First-principles data

Experimentally, RuO2 (P42/mnm) has a volume of 10.45 Å³/atom (diffraction).
Q: What does DFT (PBEsol) give for fluorite-type RuO2?
A: The cell volume per atom is 9.1 A^3/atom.

Q: What does SevenNet-l3i5 (machine-learned potential) give for ordered OsGe0.25Si0.75 (R3)?
A: The cell volume per atom is 14.0 A^3/atom.

In experiments on GaAs (F-43m), the volume is 22.59 Å³/atom (diffraction).
Task: estimate the GFN1-xTB (tight binding) result for rocksalt GaAs (Fm-3m).
Answer: cell volume per atom 19.6 A^3/atom

Q: What does DFT (PBE) give for Al2O2Te (I4/mmm)?
A: The cell volume per atom is 14.3 A^3/atom.

Task: estimate the WC result for NiMo (P2/m).
Answer: cell volume per atom 13.0 A^3/atom

Q: What does PBE+D4 give for CuSe3 (P4/mmm)?
A: The cell volume per atom is 20.9 A^3/atom.

Task: estimate the DFT (LDA) result for LaB12Pb (P4/mmm) (+2% biaxial strain in the (001) plane).
Answer: cell volume per atom 10.4 A^3/atom

Task: estimate the rev-vdW-DF2 result for GeBi2Sb2Te7 (P-3m1) ((0001)-plane biaxial strain: -0.5%).
Answer: cell volume per atom 32.3 A^3/atom

Q: What does GFN1-xTB (tight binding) give for SnSi5C6 (Pm) ((001)-plane biaxial strain: -1.5%)?
A: The cell volume per atom is 11.3 A^3/atom.

Q: What does EAM (force field) give for CoAgNi (P3m1)?
A: The cell volume per atom is 13.4 A^3/atom.

Q: What does rev-vdW-DF2 give for SbB3N4 (P-6m2)?
A: The cell volume per atom is 11.3 A^3/atom.

Task: estimate the PET-OMat-S (machine-learned potential) result for Pd6AlBBi (P-6) (-3.6% uniaxial strain along [0001]).
Answer: cell volume per atom 15.3 A^3/atom

Task: estimate the SevenNet-l3i5 (machine-learned potential) result for SnWO5 (Cc) (at 6 GPa).
Answer: cell volume per atom 11.9 A^3/atom

Experimentally, Cu2SnS3 (Cc) has a volume of 20.11 Å³/atom (diffraction).
Q: What does DFT (r2SCAN) give for Cu2SnS3 (Cc)?
A: The cell volume per atom is 20.0 A^3/atom.

In experiments on CdTe (F-43m), the volume is 34.01 Å³/atom (diffraction).
Q: What does PBE+D3 give for zinc-blende CdTe (F-43m)?
A: The cell volume per atom is 35.0 A^3/atom.

Task: estimate the PET-OMAD-S (machine-learned potential) result for Li2TaSbO6 (P4/m) (at 3 GPa).
Answer: cell volume per atom 11.0 A^3/atom